Within DFT (PBEsol), LiFeP2O7 in P21 (-3% biaxial strain in the (001) plane) is found to have a largest spin moment on one atom of 4.069 μB, an energy relative to the unstrained cell of 8.412 meV/atom and a mean in-plane stress, positive in tension of -3.517 GPa. In the lab, unstrained LiFeP2O7 (P21) shows an ordered moment of 4.6 μB (for Fe, at 1.5 K).

Pb4C3Ge in P-4m2 (+2% biaxial strain in the (001) plane) was studied in DFT (r2SCAN), where its density of states within about 0.2 eV of the Fermi level equals 0.214 states/eV per atom and its mean in-plane stress, positive in tension equals 1.831 GPa.

Within DFT (PBE), TiNbC in P3m1, trigonal is found to have a density of states within about 0.2 eV of the Fermi level of 1.017 states/eV per atom and a mean Fermi velocity of 2.503 10⁵ m/s.

Within DFT (PBEsol), In$_5$ScN$_6$ in R3, rhombohedral is found to have a hole mass (harmonic mean over directions) of 0.310 m_e.

SO$_6$I$_2$ in C2/c, monoclinic was studied in DFT-LDA, where its theoretical band gap equals 1.68 eV.

La2Pd2Bi in P4/mbm was studied in rSCAN, where its theoretical band gap equals 0.00 eV.

Within PBEsol+D3, ordered CdSe$_{0.5}$Te$_{0.5}$ in P3m1, trigonal (remark: doubtful: it includes the strain energy of another functional's geometry) is found to have an energy relative to the R-3m structure of -47.16 meV/atom.

Within hybrid DFT (HSE06), ordered Cd$_{0.5}$Zn$_{0.5}$O in R$\bar{3}$m, rhombohedral (on the lattice of MgZnO2) is found to have a theoretical smallest direct gap of 2.247 eV.

Sc5C3N in P63mc (at 3 GPa) was studied in DFT (PBEsol), where its lattice constant a equals 3.681 Å, its lattice constant c equals 22.74 Å, its density equals 3.421 g/cm³, its mean distance to the nearest neighbour equals 2.119 Å, its shortest distance from Sc to its first shell of neighbours equals 2.052 Å and its longest distance from Sc to its first shell of neighbours equals 2.295 Å.

fluorite-type NiSi$_2$ (+2% biaxial strain in the (111) plane) was studied in SevenNet-l3i5 (machine-learned potential) (remark: without LO-TO splitting), where its highest zone-center phonon equals 272 cm⁻¹.

VWN$_2$ in P4/mmm, tetragonal was studied in MACE-MPA-0 (machine-learned potential), where its formation energy equals -0.50 eV per atom.

Within DFT (PBEsol), orthorhombic PdSi is found to have a lattice constant a of 5.551 Å, a lattice constant b of 3.456 Å, a lattice constant c of 6.084 Å, a density of 7.653 g/cm³, a mean distance to the nearest neighbour of 2.432 Å and a shortest distance from Pd to its first shell of neighbours of 2.432 Å. In the lab, PdSi (Pnma) shows a = 5.617, b = 3.391, c = 6.153 Å (diffraction, on the paper's own axes) and a density of 7.693 g/cm³ (MnP type, X-ray density).

Within HSE06@PBE, tetragonal MgF$_2$ is found to have a theoretical smallest direct gap of 9.459 eV. Experiment gives it a band gap of 12.0 eV.

Within HSE06@PBE, BiPO$_4$ in Cmcm, orthorhombic (at 3 GPa) is found to have a theoretical band gap of 5.15 eV. Experimentally, BiPO4 (phase not stated) at ambient pressure has a band gap of 4.2 eV (approximate value).

SnSSe in P6$_3$mc, hexagonal (on the lattice of WSSe) was studied in PBE+D3(BJ), where its density of states at the Fermi level equals 0.537 states/eV per atom.

θ-Al2Cu in I4/mcm (+3% biaxial strain in the (001) plane) was studied in DFT (PBEsol), where its strain normal to the (001) plane equals -1.702 %.

Within PBE+D3(BJ), NbMoSe$_2$Te$_2$ in P$\bar{6}$m2, hexagonal is found to have a formation energy of -0.50 eV per atom.

Within SevenNet-0 (machine-learned potential), La$_2$TiFeO$_6$ in P4/mmm, tetragonal is found to have a lowest optical phonon at the zone centre (negative if imaginary) of -134.2 cm⁻¹.

Within DFT-LDA, PtPdTe4 in P2/m is found to have a density of states within about 0.2 eV of the Fermi level of 0.461 states/eV per atom.

MnGeS2 in C2/m (-1.5% biaxial strain in the (001) plane, other dimensions held) was studied in DFT (PBE), where its largest spin moment on one atom equals 4.156 μB, its energy relative to the unstrained cell equals 4.493 meV/atom and its mean in-plane stress, positive in tension equals -2.440 GPa.

Within hybrid DFT (HSE06), Pt$_2$CdSe$_3$ in P$\bar{3}$m1, trigonal is found to have a theoretical band gap of 0.00 eV.

Within DFT (PBEsol), TaCoW$_2$ in F$\bar{4}$3m, cubic (remark: not the ground state) is found to have a bulk modulus of 262 GPa.

Within DFT (PBE), Zn$_6$SSe$_4$Te in P3m1, trigonal is found to have a formation energy of -0.66 eV per atom.

Within DFT (PBEsol), CuIn$_2$Sn$_2$ in C2/c, monoclinic (-4.5% uniaxial strain along [010], other dimensions held) is found to have a mean distance to the nearest neighbour of 2.689 Å, a shortest distance from Sn to its first shell of neighbours of 2.685 Å and a longest distance from Sn to its first shell of neighbours of 3.265 Å.